According to WC, Heusler MnCo2Ge has a net magnetic moment of 1.3 μB/atom. Measurements on it find a saturation moment per atom of 1.272 μB (polycrystal, saturation magnetisation from M-H loops at 5 K).
According to LDA, NaCuMnTe2 (P3m1, trigonal) has a net magnetic moment of 1.0 μB/atom.
According to MVS, CeAuGe (P63mc, hexagonal) (remark: doubtful: the cells may be in different spin or electronic states, so their differences needn't come from the stated change) has a net magnetic moment of 0.3 μB/atom.
At the r2SCAN level, an atomically thin sheet of iron dichloride (bilayer, one layer rotated by 180°, Cl directly above Cl) shows a net magnetic moment of 1.3 μB/atom.